With DFT-PBEsol, we obtain for PZT 50/50 (Pb2ZrTiO6) in I4/m a volume of 13.0 Å³/atom.

With DFT-PBE, we obtain for hexagonal tungsten carbide a volume of 10.5 Å³/atom. Experiment gives it a volume of 10.38 Å³/atom (diffraction).

Calculations on ordered Si0.5Ge0.25Sn0.25 in R3m with RPBE yield a volume of 25.4 Å³/atom.

With DFT-PBE, we obtain for TaW6Mo in P2/m a volume of 16.2 Å³/atom.

With MACE-MPA-0 (machine-learned potential), we obtain for Ti2CO2 in I-4m2 (external pressure of 4 GPa) (remark: doubtful: it relaxed to a cell whose proportions differ from the given one's by over 8%) a volume of 11.8 Å³/atom.

With r2SCAN+D3(BJ), we obtain for ordered WS1.25Se0.75 in Cm (Cm site ordering, fraction of unlike pairs = 25%) a volume of 18.9 Å³/atom.

Calculations on SnCSi2O8 in C2 (-1.5% biaxial strain in the (001) plane) with DFT-PBE yield a volume of 12.5 Å³/atom.

Calculations on cadmium sulfide (CdS) in P63/mmc ((11-20) biaxial strain, ε = +1%) with DFT-PBE yield a volume of 21.3 Å³/atom. In the lab, unstrained CdS (F-43m) shows a volume of 24.81 Å³/atom (diffraction).